Computed values

Calculations on tin incorporated on the arsenic sublattice (site 3 of 3) in ordered GaAs0.5Sb0.5 (Pmm2) (dopant: Sn, 8.33%) with PBEsol yield a calculated energy separation between the highest filled and lowest empty states of 0.000 eV.
With RPBE, we obtain for the (11-20) surface plane of Cl1 F1 Li2 (P3m1) (10.7 Å thick film) a calculated energy gap of 5.65 eV.
Calculations on aluminum incorporated on the silicon sublattice (site 2 of 2) in ordered Hf0.5Zr0.5SiO4 (I-4m2) (site fraction 1/6) with PBEsol yield a calculated width of the largest electronic gap close to E_F of 4.636 eV and a calculated energy separation between the highest filled and lowest empty states of 0.000 eV.
With PBE, we obtain for Al5 Ni1 (C2/m) an average volume per atom of 15.0 Å³/atom.
With PET-OMat-S (machine-learned potential), we obtain for a neutral gallium-on-indium antisite defect in CuAu-ordered In0.5Ga0.5Sb (P-4m2) (32-atom simulation cell, with respect to the elemental phases) a formation energy E_f of -0.06 eV.
With SevenNet-l3i5 (machine-learned potential), we obtain for Gd2LuScO6 (P21/c) a formation energy of -3.52 eV/atom.
Calculations on the (010) surface plane of Ba2 Bi1 O6 Ta1 (C2/m) (9.0 Å thick film) with PBEsol yield an E_vac − E_VBM of 4.44 eV.
Calculations on Al3 As1 Ga2 In1 P5 (Cm) with GFN1-xTB (tight binding) yield an average volume per atom of 22.4 Å³/atom.
Calculations on a neutral Co-on-Ti antisite (site 1 of 2) in CoNiTi2O6 (R3) (40-atom cell, from the pure elements) with PBEsol (remark: not the ground state) yield a formation energy E_f of 6.13 eV.
Calculations on the (100) surface plane of Li1 O2 Ti1 (I41/amd) (10.2 Å thick film) with r2SCAN yield an electron work function of 1.92 eV.
Calculations on Hf3ZrO8 (Immm) with PBE yield a calculated energy gap of 3.72 eV.
With RPBE, we obtain for a neutral vacancy on the titanium sublattice (site 2 of 2) in C2 Si1 Ti4 Zn1 (P-6m2) (calculated in a cell of 32 atoms) a D(E) averaged from about 0.4 eV below to about 0.4 eV above E_F of 0.498 states/eV per atom.
Calculations on the (100) surface of rutile GeO2 (P42/mnm) (8.8 Å film) with PBE+D3(BJ) yield a calculated energy gap of 1.79 eV. Experiment gives bulk GeO2 (rutile, P42/mnm) a band gap of 4.68 eV (10 K, optical absorption).
Calculations on a neutral vacancy on the antimony sublattice in Li2 O6 Sb1 Ta1 (R3) (40-atom simulation cell, with respect to the elemental phases) with AM05 (remark: doubtful: it includes the strain energy of another functional's geometry) yield a formation energy E_f of 12.11 eV.
With LDA, we obtain for a nanosheet of ordered SnSe1.25S0.75 (Cm) (2 layers thick) a calculated E_g (direct) of 0.814 eV.
With PBEsol, we obtain for a neutral Ga vacancy (site 4 of 4) in Ga4SeS3 (Pm) (32-atom cell) (remark: doubtful) a net spin magnetic moment per cell of 0.215 μ_B and a maximum local spin moment of 0.040 μ_B.
With PBE, we obtain for cobalt incorporated on the aluminum sublattice in ordered Sc0.25Ga0.5Al0.25N (P-42m) (site fraction 1/4) a net spin magnetic moment per cell of 4 μ_B and a maximum local spin moment of 2.420 μ_B.
Calculations on the (100) surface plane of Cd1 Mg1 O3 Zn1 (P21/m) (5.5 Å thick film) with r2SCAN yield an electron work function of 4.02 eV.
Calculations on the (001) surface plane of YNbO4 (yttrium orthoniobate) (P2/c) (7.9 Å thick film) with PBE0@PBE yield an electron affinity (EA) of 2.45 eV.
Calculations on S substituting for F in L-SbOF (Pnma) (1 in 8) with SevenNet-0+D3(BJ) (machine-learned potential) yield a substitution energy E_sub of 3.49 eV.
With SevenNet-0 (machine-learned potential), we obtain for the (001) surface plane of Lu1 Na1 O2 (I41/amd) (7.5 Å thick film) a surface energy of 0.80 J/m².
Calculations on Pt1 Ru2 (Immm) with PBE yield a lattice parameter along the a axis of 2.725 Å, a cell parameter along the b axis of 3.820 Å, a c-axis length of 8.271 Å, a ρ_calc of 15.32 g/cm^3, an average nearest-neighbour interatomic distance of 2.659 Å and a minimum nearest-neighbour distance of 2.648 Å.
Calculations on the (001) surface plane of Ni1 W2 (I4/mmm) (8.3 Å thick film) with PBE yield an electron work function of 3.83 eV.
With PBE+D3(BJ), we obtain for phosphorus incorporated on the selenium sublattice (2-fold site) in Sb2Se3 (antimony(III) selenide) (Pnma) (site fraction 1/24) a substitution energy E_sub of 1.46 eV.